formula  symmetry  case  theory  average volume per atom [Å³ per atom]  expt.
RuO2  P42/mnm  at 3 GPa  LDA  10.0  RuO2 (P42/mnm) at ambient pressure: volume = 10.46 Å³/atom (diffraction)
In2GaAs3  P63mc  -1% biaxial strain in the (0001) plane  LDA  25.5  -
tungsten trisulfide  Pm-3m, cubic  -  GFN1-xTB (tight binding)  25.4  -
PtAg2NiSi4  Pm, monoclinic  -  PBE  16.8  -
CuGaSiO4  C2/m, monoclinic  -  PBEsol  10.2  -
corderoite (Hg3S2Cl2)  I2_13, cubic  under an applied pressure of 1 GPa  PBE  26.8  Hg3S2Cl2 (I213) at ambient pressure: volume = 25.52 Å³/atom (diffraction)
InAlN2  P3m1  -  PET-OMat-S (machine-learned potential)  13.2  -
sodium thioarsenate  I-43m, cubic  -  PBEsol  21.4  -
ordered Hf0.4Ti0.6N  R-3m, rhombohedral  -  PBEsol  10.2  -
fluorite-type PtGa2  Fm-3m  +0.8% biaxial strain in the (001) plane  PBE  18.2  unstrained PtGa2 (Fm-3m): volume = 17.21 Å³/atom (diffraction)
ordered AlP0.5As0.5  R-3m, rhombohedral  under biaxial strain of +1% in the (0001) plane  PBE  17.6  -
ordered Ge0.125Si0.875  P-43m, cubic  under biaxial strain of -2.25% in the (001) plane  PBEsol  19.8  -